When the (110) surface of Nb2Cr2CN [P4mm] (8.6 Å film) is calculated with LDA (remark: doubtful), the WF is 4.45 eV. We ran LDA on BeSnAs2 [R3m] and found that its unit-cell parameter a is 3.930 Å, its unit-cell edge length c is 19.39 Å, its crystal density is 5.331 g/cm^3, its nearest-neighbor distance averaged over all atoms is 2.359 Å and its minimum nearest-neighbour distance is 2.290 Å. When Co6Ge6Zr(10-11) surface [P6/mmm] (3.8 Å thin film) is calculated with SevenNet-l3i5 (machine-learned potential), the surface formation energy is 1.22 J/m². When NiSnTi2 [Ama2] is calculated with MACE-MPA-0 (machine-learned potential), the mean atomic volume is 16.4 Å³/atom. We ran GGA-PBEsol on Si4TaW(010) surface [Cmmm] (15.9 Å thin film) and found that its density of states N(E) averaged over approximately EF ± 0.2 eV is 0.362 states/eV per atom. As measured, S2Ta (P63/mmc) has a work function of 5.6 eV. We ran WC on a freestanding sheet of 2H-S2Ta (1L) and found that its WF is 6.02 eV. When AsLu2S8V [I-4m2] is calculated with vdW-DF-C09 (remark: doubtful: the cell and its end members may not have kept one structure), the energy of mixing ΔE_mix (reference states: LuVS4 and LuAsS4, both in space group I41/amd) is 0.737 meV per atom. We ran GGA-PBEsol on TiSiC2 [P3m1] and found that its unit-cell parameter a is 3.178 Å and its unit-cell edge length c is 21.16 Å. When substitutional Hf on the Nb site (Hf_{Nb}) (site 1 of 2) in ordered Ta0.5Nb0.5N [Cm] (1 out of 6) is calculated with GGA-PBE (remark: doubtful), the substitution energy is -0.31 eV. When PbS2Ta [P63/mmc] is calculated with GGA-PBEsol (remark: doubtful), the density of states N(E) averaged over approximately EF ± 0.4 eV is 0.327 states/eV per atom. When a freestanding sheet of S2W [P63/mmc] (2-layer stack) is calculated with GLLB-SC, the conduction-band effective mass is 0.62 m_e. When a neutral Zn-site vacancy (V_{Zn}) (site 4 of 5) in CaO6Zn5 [P3m1] (relative to the pure elements, supercell of 36 atoms) is calculated with PBEsol+D3(BJ) (remark: doubtful: it includes the strain energy of another functional's geometry), the defect formation energy is 6.31 eV. When Ag6AsNa3P5Sc3 [P3] is calculated with PET-MAD-S 1.6 (machine-learned potential), the Voigt–Reuss–Hill shear modulus is 35.57 GPa, the E_VRH is 90.74 GPa, the highest phonon frequency at q = 0 for the cell used in the calculation is 292.1 cm⁻¹, the energy of mixing ΔE_mix (reference states: NaScAg2As2 and NaScAg2P2, both in space group P-62m) is 2.501 meV per atom, the Poisson's ratio (Voigt–Reuss–Hill average) is 0.276 and the polycrystalline longitudinal sound velocity is 4.618 km/s. When Mo3S4Se2 [Cm] is calculated with PBE+D3(BJ), the harmonic mean of the directional hole effective masses is 0.759 m_e, the Voigt–Reuss–Hill shear modulus is 42.86 GPa, the E_VRH is 103.7 GPa and the Poisson's ratio (Voigt–Reuss–Hill average) is 0.210. Experimentally, Ni2MnIn (Fm-3m) has an ordered moment of 3.7 μB (for Mn, 15 K, XMCD). When Ni2MnIn [Fm-3m] is calculated with r²SCAN, the density of states N(E) averaged over approximately EF ± 0.4 eV is 0.575 states/eV per atom, the spin polarization near the Fermi level is -38.49 % and the largest atomic spin magnetic moment is 3.781 μB. When Cd2Se2SnTe(11-20) surface [P3m1] (6.3 Å thin film) is calculated with GGA-PBE, the WF is 4.56 eV. We ran GGA-PBE on ordered W0.5Mo0.5O3 [Pmn21] and found that its harmonic mean of the directional hole effective masses is 1.772 m_e. When Mg4SeTe7Zn4 [Pm] is calculated with PET-OMat-S+D3(BJ) (machine-learned potential), the incompressibility is 42 GPa. When substitutional Al on the In site (Al_{In}) (site 1 of 3) in ordered In0.6Ga0.4N [Cm] (1 out of 9) is calculated with GGA-PBEsol, the substitution energy is -2.89 eV. We ran GGA-PBE on substitutional Bi on the Sr site (Bi_{Sr}) in CoH6Sr2 [Fm-3m] (1 out of 8) and found that its unit-cell parameter a is 7.477 Å, its ⟨d⟩ from the doped site to its 12 NNs is 2.703 Å and its change in average atomic volume is 1.682 %. When ordered Cd0.5Hg0.5Se(11-20) surface [P3m1] (8.7 Å thin film) is calculated with PW91 (remark: doubtful: it includes the strain energy of another functional's geometry), the surface formation energy is 0.23 J/m². We ran MACE-MPA-0 (machine-learned potential) on a neutral Si-site vacancy (V_{Si}) in Hf2Si [I4/mcm] (24-atom host supercell, Si-rich regime) and found that its defect formation energy is 3.55 eV. In the lab, CSi (cubic, F-43m) shows an ionisation energy of 7 eV (photoemission threshold). We ran rev-vdW-DF2 on a freestanding sheet of CSi [P-6m2] (2-layer stack) (remark: doubtful) and found that its VBM depth below vacuum is 5.36 eV. We ran SevenNet-l3i5 (machine-learned potential) on a neutral Cd-site vacancy (V_{Cd}) in ordered Cd0.5Zn0.5O [Pmm2] (32-atom supercell, +1% in-plane biaxial strain, (100)-oriented in the ordered crystal's frame, pure-element reservoirs) and found that its defect formation energy is 3.98 eV.